Formula, Space group, Case, Functional, Remark, Result, experiment
AgInSiTe4, No. 82, -, mBEEF, doubtful, electron band mass 0.19 m0, -
Ag2Ga2GeO6, No. 12, external pressure of 9 GPa, DFT-HSE06, -, computed smallest direct gap 2.717 eV, -
Ti2Os3P2, R3m, -, TASK, -, electron band mass 0.79 m0, -
lithium sodium zinc sulfide (LiNaZnS2), No. 15, -, DSH, -, computed smallest direct gap 5.074 eV, "LiNaZnS2 (alloy, P-3m1): band gap 3.41 eV (UV-Vis transmission)"
HfZrCoNi, Amm2, -, PET-OMat-S (machine-learned potential), -, GH 36.08 GPa; polycrystalline Young's modulus (Hill) 100.1 GPa; Poisson's ratio from the Hill-averaged bulk and shear moduli 0.387; longitudinal sound velocity vl (polycrystalline) 4.441 km/s; polycrystalline shear wave velocity 1.907 km/s; Debye temperature derived from elastic moduli 253.5 K, -
CaGa2SiN4, No. 121, external pressure of 12 GPa, DFT-r2SCAN, -, static dielectric constant ε0 11.1, -
titanium ruthenium molybdenum nitride (Ti2RuMoN2), No. 44, -, PET-OMAD-S (machine-learned potential), -, formation enthalpy -0.87 eV atom⁻¹, -
B2 RhAl, Pm-3m, -, DFT (LDA), without LO-TO splitting, highest-frequency Γ mode without LO–TO splitting 294 cm-1, -
Pd-Cd-Ag compound Pd2Cd5Ag, No. 65, -, DFT-HSE06, -, computed electronic band gap 0.00 eV, -
2H-silicon carbide, -, uniaxially strained by -3% along [0001], DFT-PBEsol, without LO-TO splitting, highest-frequency Γ mode without LO–TO splitting 875 cm-1, "unstrained SiC (3-layer polytype, F-43m): highest zone-centre phonon 795 cm⁻¹ (Raman)"
Sr2Pd2Ag, Immm, +1.5% shear strain between [010] and [100], DFT-HSE06, -, computed electronic band gap 0.00 eV, -
barium copper arsenide (BaCu2As2), No. 129, -, LDA (VWN), -, DOS within ~0.2 eV of EF 0.383 states/eV per atom, -
cadmium mercury selenide (Cd2HgSe3), No. 9, (001) in-plane biaxial strain of +1.5%, HSEsol, -, computed electronic band gap 0.76 eV, -
Rb4KAgTe2H2, No. 139, -, BLYP, -, electron band mass 0.32 m0, -
InGa5Te3Se3, No. 8, uniaxially strained by -2% along [010], r²SCAN+D3(BJ), -, average volume per atom 28.3 Å³ per atom, -
Ga2Te5 (digallium pentatelluride), No. 87, uniaxially strained by +2.25% along [100], MACE-MPA-0 (machine-learned potential), -, energy relative to the unstrained structure 1.564 meV/atom; applied uniaxial stress (σ > 0 for tension) 0.659 GPa, -